First-principles data

crystal; space group; theory; volume [Å³/atom]; experimental value
monoclinic Cu2 Hg1 Se1 Si1 Te3; Cm; r²SCAN; 27; -
LaAg3Sn2; C2/m; r2SCAN+rVV10; 23; -
Sr3Sn2O7; I4/mmm; r²SCAN; 14; Sr3Sn2O7 (Cmcm): volume 14.12 Å³/atom (diffraction)
half-Heusler ThNiSn; -; r2SCANh; 23; volume 23.31 Å³/atom (diffraction)
tetragonal Hf3 Pd12 Zn1; P4/mmm; r²SCAN; 16; -
trigonal Ga1 Rh3 Sc2; P-3m1; r²SCAN; 15; -
Sc5Si2Te2; Cmce; r²SCAN; 21; -
monoclinic calcium amidoborane (CaB2N2H10); C2; r2SCAN+rVV10; 8; -
tetragonal Ca2 P3 Pt7 Ti1; I-4m2; r²SCAN; 17; -
LiSc16Co24Ir7; C2/m; r²SCAN; 14; -
cubic Be2 Ir1 Ti1; Fm-3m; r²SCAN; 11; -
rhombohedral Cl2 K1 Rb1; R-3m; r²SCAN; 34; -
tetragonal pentatitanium trisilicide (Ti5Si3); I4/mcm; r²SCAN; 15; Ti5Si3 (P63/mcm): volume 15.57 Å³/atom (diffraction)
monoclinic O9 V3 Y1; C2/c; HSE; 18; -
monoclinic platinum(II) sulfate (PtSO4); C2/c; r²SCAN; 14; -
tetragonal Pd1 Pr1 Sb2; P4/nmm; r²SCAN; 25; volume 24.59 Å³/atom (diffraction)
SmNi3Zn9; C2/m; r²SCAN; 14; -
rhombohedral Al1 Ga1 Sb2; R3m; r²SCAN; 29; -
monoclinic Nb2 O8 Ti1 Zn1; C2/c; r²SCAN; 11; -
tetragonal Ir1 Ti1 Zn2; I4/mmm; r²SCAN; 14; -
Cu16B15AsSe32; I-4; r2SCANh; 17; -
Ca2YSbO6; P21/c; r²SCAN; 13; -
NaAgSb2; Cmcm; r2SCAN+rVV10; 27; -
hexagonal As2 Fe1 Sc6; P-62m; r²SCAN; 20; -